First-principles data

Crystal	Symmetry	experimental value	Method	Remark	Result
Cd₅Zn(OH)S₅Cl	Pm, no. 6	-	HSE06+D3	-	calculated direct gap E_g^dir 2.45 eV; calculated band gap with SOC 2.43 eV; calculated density 4.63 g/cm³; E_compound − E_competing phases 33 meV per atom
Cu4Ti3O8	R-3m	-	HSE06 hybrid DFT	-	calculated direct gap E_g^dir 1.90 eV
CaU₂O₂Cl₁₀	P1̄, no. 2	-	HSE06 hybrid DFT	-	calculated direct gap E_g^dir 3.19 eV; calculated band gap with SOC 2.93 eV
KBa₂IrO₆	P2₁/c, no. 14	-	HSE06 hybrid DFT	-	calculated direct gap E_g^dir 1.22 eV
Sr3Mg4ON4	C2/m	-	HSE06 hybrid DFT	-	calculated direct gap E_g^dir 2.95 eV
AgCuGa2O4	P-6m2	-	HSE06 hybrid DFT	-	calculated direct gap E_g^dir 3.01 eV
calcium phosphide (Ca₃P₂)	R3̄c, no. 167	-	HSE06 hybrid DFT	-	calculated direct gap E_g^dir 2.19 eV
Tl₄MoO₅	P2₁3, no. 198	-	HSE06 hybrid DFT	-	calculated direct gap E_g^dir 3.38 eV; calculated band gap with SOC 3.13 eV
Mg₃Nb₄O₁₂F₂	C2/c, no. 15	-	HSE06 hybrid DFT	-	calculated direct gap E_g^dir 5.20 eV; calculated band gap with SOC 5.19 eV
CsDyZnSe3	Cmcm	-	HSE06 hybrid DFT	4f levels left out	calculated direct gap E_g^dir 3.09 eV; calculated band gap with SOC 2.90 eV
TiO2	C2/m	TiO2 (anatase, I41/amd): smallest direct gap = 3.5 eV; TiO2 (rutile, P42/mnm): density = 4.26 g/cm³ (white pigment)	r2SCANh	-	calculated direct gap E_g^dir 3.80 eV; calculated density 3.75 g/cm³; E_compound − E_competing phases 31 meV per atom
Cu₈SnS₆	Pmn2₁, no. 31	-	HSE06 hybrid DFT	-	calculated direct gap E_g^dir 1.23 eV
CaCdSe₂	R3̄m, no. 166	-	HSE06 hybrid DFT	-	calculated direct gap E_g^dir 2.72 eV; calculated band gap with SOC 2.47 eV
TiV₂O₇	C2/m, no. 12	-	HSE06 hybrid DFT	-	calculated direct gap E_g^dir 3.06 eV
Na₂Zn₁₁S₁₂	P4̄m2, no. 115	-	r2SCAN meta-GGA	-	calculated direct gap E_g^dir 2.51 eV
InGaTeO₆	P321, no. 150	-	HSE06 hybrid DFT	-	calculated direct gap E_g^dir 3.04 eV; calculated band gap with SOC 3.04 eV
AgMgGaSe₃	Cm, no. 8	-	HSE06 hybrid DFT	-	calculated direct gap E_g^dir 1.36 eV; calculated band gap with SOC 1.29 eV
LiCa₂ZnAsTe₂	R3m, no. 160	-	HSE06 hybrid DFT	-	calculated direct gap E_g^dir 1.56 eV; calculated band gap with SOC 1.35 eV; calculated density 4.43 g/cm³; E_compound − E_competing phases 38 meV per atom
Si₄B₆O₁₇	C2, no. 5	-	HSE06 hybrid DFT	-	calculated direct gap E_g^dir 7.17 eV
bismuth selenide (Bi₂Se₃)	P6₃mc, no. 186	Bi2Se3 (trigonal layered, R-3m): band gap = 0.2 eV (optical measurement)	HSE06 hybrid DFT	-	calculated direct gap E_g^dir 0.73 eV
Zn₂GaPN₄	I4̄, no. 82	-	HSE06 hybrid DFT	-	calculated direct gap E_g^dir 4.41 eV; calculated band gap with SOC 3.85 eV; calculated density 5.62 g/cm³; E_compound − E_competing phases 15 meV per atom
SnSi9	P2/c	-	HSE06 hybrid DFT	-	calculated direct gap E_g^dir 1.16 eV; calculated band gap with SOC 1.01 eV
Ac₂Sn₂O₇	Fd3̄m, no. 227	-	HSE06 hybrid DFT	-	calculated direct gap E_g^dir 3.91 eV
GaZrNbO₆	P321, no. 150	-	HSE06 hybrid DFT	-	calculated direct gap E_g^dir 4.78 eV